First-principles data

Task: estimate the HSE result for cubic Cr3PtN [Pm-3m, #221] (remark: not the ground state; doubtful).
Answer: lowest ω_opt(Γ) (< 0 if imaginary) 100.6 1/cm

Task: estimate the r2SCAN+D3(BJ) result for triclinic CuAlCOCl4 [P-1, #2] (ε_[100] = -0.5%, uniaxial).
Answer: V/N 22.9 A^3/atom
Experimentally, unstrained CuAlCOCl4 (P-1) has a volume of 24.41 Å³/atom (298 K, diffraction).

Q: What does HSE12s give for tetragonal TiIn3 [I4/mmm, #139]?
A: The computed band gap E_g is 0.00 eV.

Task: estimate the HSEsol result for tetragonal CaRu2Sb2 [I4/mmm, #139] (lattice parameters set to LaRu2Sb2 values).
Answer: lowest ω_opt(Γ) (< 0 if imaginary) 109.7 1/cm